We ran GGA-PBEsol on HfTiN (Cmmm) and found that its V/N is 13.6 Å³ per atom.
When a two-dimensional crystal of MnI2 is calculated with HSE, the max. atomic spin moment m_s is 4.550 μ_B.
When ZrGa3 (I4/mmm) (on the lattice of TaGa3) is calculated with GGA-PBE, the calculated band gap E_g is 0.00 eV.
When HgAl5 (P2/m) is calculated with GGA-PBE (remark: doubtful: the k-mesh, or the interpolation on it, may be too coarse), the DOS within ~0.2 eV of E_F is 0.385 states/eV per atom.
When Sr2AlTaO6 (P4/mmm) (cell parameters taken from Sr2ScTaO6) is calculated with r²SCAN (remark: doubtful), the orientationally averaged effective hole mass (harmonic average) is 1.418 m_0.
When face-centered cubic Pt (under 4 GPa pressure) is calculated with rev-vdW-DF2, the DOS within ~0.2 eV of E_F is 1.817 states/eV per atom and the mean Fermi speed is 4.221 10⁵ m/s.
We ran GGA-PBEsol on Sb2AlAs3 (P3m1) and found that its V/N is 29.2 Å³ per atom.
When Mn3FeF10 (P21/c) is calculated with r²SCAN, the max. atomic spin moment m_s is 4.580 μ_B.
When Na2VOsO6 (R-3) is calculated with CHGNet 0.3.0 (machine-learned potential), the single-crystal elastic constant C44 is 16.20 GPa, the Poisson's ratio ν_H in the Hill approximation is 0.378, the v_L (polycrystal) is 5.362 km s⁻¹, the v_t (polycrystal) is 2.377 km s⁻¹ and the elastic Debye temperature θ_D is 359.2 K.
We ran GGA-PBEsol on TaNbCN (P3m1) and found that its E_form is -0.97 eV per atom.
When MgCdCu2O4 (Pm) (Pm site ordering, fraction of unlike pairs = 46%) is calculated with PBE+D3, the DOS within ~0.4 eV of E_F is 0.542 states/eV per atom, the spin polarization ratio near the Fermi energy is -26.91 % and the max. atomic spin moment m_s is 0.403 μ_B.
We ran GGA-PBE on ordered In0.25Ga0.75As (Amm2) and found that its calculated band gap E_g is 0.00 eV. When In0.25Ga0.75As (alloy, F-43m) is measured, the band gap is 1.18 eV (film, strained on GaAs, optical measurement).
When tetragonal CaTiO3 (I4/mcm) (+2.4% biaxial strain in the (001) plane) is calculated with PBEsol+U, the calculated band gap E_g is 2.53 eV. In experiments on CaTiO3 (Pnma), the band gap is 3.4 eV (n-type).
We ran GW (G0W0 from PBE) on ordered AlP0.75As0.25 (Amm2) (cell parameters taken from Ga4P3As) and found that its calculated band gap E_g is 2.09 eV.
When CuZn3O4 (Pm) is calculated with GGA-PBE, the V/N is 12.3 Å³ per atom.
When CuMnS2 (R-3m) (cell parameters taken from CuMnSe2) is calculated with DFT-LDA, the magnetic moment per atom is 1.00 μ_B/atom.
We ran GGA-PBE on CaH12O6Br2 (P321) (+1% [0001] uniaxial strain) and found that its electron band mass is 0.41 m_0.
When Sn2Ge2TeO (P4mm) is calculated with GGA-PBEsol (remark: doubtful: it includes the strain energy of another functional's geometry), the E_form is -0.07 eV per atom.
We ran r²SCAN on GaAlO3 (R-3) (remark: doubtful: it includes the strain energy of another functional's geometry) and found that its total energy with respect to the R32-ordered phase is -5.988 meV/atom.
We ran GGA-PBE on ordered Ga0.5Al0.5P (P3m1) (under 2 GPa pressure) and found that its orientationally averaged effective hole mass (harmonic average) is 0.326 m_0.
We ran r²SCAN on Cu3Au-type MnPt3 and found that its DOS within ~0.2 eV of E_F is 0.680 states/eV per atom, its spin polarization ratio near the Fermi energy is 16.08 % and its max. atomic spin moment m_s is 4.055 μ_B. In experiments on MnPt3 (Pm-3m), the ordered moment is 3.6 μB (Cu3Au type, for Mn, 77 K, neutron diffraction and magnetization).
When BaNi2GeSn (I4mm) is calculated with WC (remark: doubtful: it includes the strain energy of another functional's geometry), the E_form is -0.43 eV per atom.
We ran SevenNet-l3i5 (machine-learned potential) on rhombohedral Sb (R-3m) (under 1 GPa pressure) and found that its V/N is 31.3 Å³ per atom. Experimentally, Sb (R-3m) at ambient pressure has a volume of 29.96 Å³/atom (4 K, diffraction).
We ran optB88-vdW on rock salt ScN (Fm-3m) and found that its bulk modulus B_0 is 207 GPa. In experiments on it, the bulk modulus is 221 GPa (powder, synchrotron XRD in a diamond anvil cell to 53.9 GPa).